Calculated properties

Q: What does PET-OMat-S (machine-learned potential) give for Ca₂FeRu₃Si₂P₂ (Cm)?
A: The polycrystalline transverse sound velocity is 3.643 km/s and the θ_D from the mean sound velocity is 474.9 K.

Task: estimate the MACE-MPA-0 (machine-learned potential) result for CaMgZn₂Se₄ (P1).
Answer: polycrystalline transverse sound velocity 1.687 km/s and θ_D from the mean sound velocity 186.2 K

Q: What does PET-MAD-S 1.6 (machine-learned potential) give for VMoP₂ (P3m1)?
A: The polycrystalline transverse sound velocity is 4.815 km/s and the θ_D from the mean sound velocity is 658.8 K.

Q: What does PET-OMat-S (machine-learned potential) give for MgHf₂Ni₄Al (P-31m)?
A: The polycrystalline transverse sound velocity is 2.438 km/s and the θ_D from the mean sound velocity is 331.4 K.

Task: estimate the MACE-MPA-0 (machine-learned potential) result for PtSiGe (Imma).
Answer: polycrystalline transverse sound velocity 1.825 km/s and θ_D from the mean sound velocity 236.4 K

Q: What does GGA-PBEsol give for CrSO4 (C2/c)?
A: The polycrystalline transverse sound velocity is 2.244 km/s and the θ_D from the mean sound velocity is 306.0 K.

Task: estimate the r²SCAN result for RbInAs (C2/m).
Answer: polycrystalline transverse sound velocity 1.282 km/s and θ_D from the mean sound velocity 133.4 K

Q: What does GGA-PBEsol give for MnPd₂Pt₉ (P4/mmm) (in the MnCo₂Pt₉ lattice)?
A: The polycrystalline transverse sound velocity is 2.233 km/s and the θ_D from the mean sound velocity is 308.9 K.

Task: estimate the r²SCAN result for CdFe₂O₄ (Imma) (in the MgFe₂O₄ lattice).
Answer: polycrystalline transverse sound velocity 2.872 km/s and θ_D from the mean sound velocity 444.0 K

Q: What does HISS give for GaB2NP2 (P3m1)?
A: The polycrystalline transverse sound velocity is 6.197 km/s and the θ_D from the mean sound velocity is 898.8 K.

Task: estimate the r²SCAN result for CoNi12Cu3 (P4/mmm).
Answer: polycrystalline transverse sound velocity 3.174 km/s and θ_D from the mean sound velocity 479.9 K

Q: What does r²SCAN give for VRuCoPt (Pmmm)?
A: The polycrystalline transverse sound velocity is 3.654 km/s and the θ_D from the mean sound velocity is 515.6 K.

Task: estimate the r²SCAN result for LaRuCrSi2 (I-4m2).
Answer: polycrystalline transverse sound velocity 3.308 km/s and θ_D from the mean sound velocity 416.8 K

Task: estimate the GGA-PBEsol result for La₂Mn₁₇ (R-3m) (remark: doubtful).
Answer: polycrystalline transverse sound velocity 2.877 km/s and θ_D from the mean sound velocity 407.9 K

Q: What does PET-MAD-S 1.6 (machine-learned potential) give for ordered In₀.₂Ga₀.₂Al₀.₆Sb (R3m) (ordered R3m structure with 21% unlike-atom pairs)?
A: The polycrystalline transverse sound velocity is 2.292 km/s and the θ_D from the mean sound velocity is 243.4 K.

Task: estimate the r²SCAN result for Y₃NbO₇ (Pnma).
Answer: polycrystalline transverse sound velocity 3.837 km/s and θ_D from the mean sound velocity 536.9 K

Task: estimate the GGA-PBEsol result for TiCr2Pd9 (P4/mmm).
Answer: polycrystalline transverse sound velocity 2.785 km/s and θ_D from the mean sound velocity 382.4 K

Task: estimate the r²SCAN result for NbPt (Pmma).
Answer: polycrystalline transverse sound velocity 2.751 km/s and θ_D from the mean sound velocity 361.6 K

Task: estimate the PET-OMAD-S (machine-learned potential) result for Rh₆SnPb (C2/m) (C2/m atomic arrangement).
Answer: polycrystalline transverse sound velocity 2.599 km/s and θ_D from the mean sound velocity 350.7 K

Q: What does PET-OMat-S (machine-learned potential) give for ordered LaFeSi₀.₅Ge₁.₅ (P-1)?
A: The polycrystalline transverse sound velocity is 2.654 km/s and the θ_D from the mean sound velocity is 326.9 K.

Task: estimate the r²SCAN result for Ti₂MnPt₂CuSn₂ (P-4m2) (remark: doubtful).
Answer: polycrystalline transverse sound velocity 1.853 km/s and θ_D from the mean sound velocity 246.0 K

Q: What does GGA-PBEsol give for MnRh₂Cd₄ (P4/mmm)?
A: The polycrystalline transverse sound velocity is 1.817 km/s and the θ_D from the mean sound velocity is 233.1 K.

Q: What does GGA-PBEsol give for RuCu₄Ag₄ (I4/mmm)?
A: The polycrystalline transverse sound velocity is 2.058 km/s and the θ_D from the mean sound velocity is 286.3 K.

Q: What does GGA-PBEsol give for Ba₂NiO₃F (P4/nmm)?
A: The polycrystalline transverse sound velocity is 2.598 km/s and the θ_D from the mean sound velocity is 351.9 K.

Task: estimate the r²SCAN result for Cu₂Cr₃VS₈ (R-3m).
Answer: polycrystalline transverse sound velocity 2.655 km/s and θ_D from the mean sound velocity 346.1 K

Task: estimate the PET-MAD-S 1.6 (machine-learned potential) result for ordered Hf₀.₅Zr₀.₅In₃ (P4/mmm).
Answer: polycrystalline transverse sound velocity 2.070 km/s and θ_D from the mean sound velocity 245.0 K

Task: estimate the r²SCAN result for K₂Te₅ (C2/m).
Answer: polycrystalline transverse sound velocity 1.296 km/s and θ_D from the mean sound velocity 128.3 K

Task: estimate the PET-OMat-S (machine-learned potential) result for AgInSe₂ (Amm2).
Answer: polycrystalline transverse sound velocity 1.448 km/s and θ_D from the mean sound velocity 157.7 K
In the lab, AgInSe2 (chalcopyrite, I-42d) shows a Debye temperature of 138 K (single crystal). In the lab, AgInSe2 (tetragonal chalcopyrite, I-42d) shows a transverse speed of sound of 1.515 km/s (ceramic, ultrasonic resonance interference).

Q: What does GGA-PBEsol give for VCu₆In (P4/mmm) (remark: not the ground state)?
A: The polycrystalline transverse sound velocity is 2.320 km/s and the θ_D from the mean sound velocity is 331.7 K.

Task: estimate the PET-OMAD-S+D3(BJ) (machine-learned potential) result for PbCd₃S₄ (Cc).
Answer: polycrystalline transverse sound velocity 1.585 km/s and θ_D from the mean sound velocity 182.7 K

Task: estimate the r²SCAN result for Co₇Pd₂ (P-62m).
Answer: polycrystalline transverse sound velocity 1.538 km/s and θ_D from the mean sound velocity 228.2 K

Task: estimate the GGA-PBEsol result for Mn₅P₃ (I4/mcm).
Answer: polycrystalline transverse sound velocity 2.988 km/s and θ_D from the mean sound velocity 449.3 K